Computed values

Q: What does PET-MAD-S 1.6+D3(BJ) (machine-learned potential) give for FrCsPtH2 (space group P4/mmm)?
A: The mean atomic volume is 26.5 Å^3/atom.

Task: estimate the PET-OMAD-S (machine-learned potential) result for In3GaTe4 (space group Pmmm) (-2.4% uniaxial strain along [010]).
Answer: mean atomic volume 27.7 Å^3/atom

Q: What does HSE06 hybrid DFT give for SnAu2SbBi2 (space group Cm) (at 1 GPa)?
A: The mean atomic volume is 27.3 Å^3/atom.

Q: What does GAM give for scandium disilicide (space group Cmcm) (remark: doubtful: it relaxed to a cell whose proportions differ from the given one's by over 8%)?
A: The mean atomic volume is 14.0 Å^3/atom.
When ScSi2 (P6/mmm) is measured, the volume is 14.97 Å³/atom (diffraction).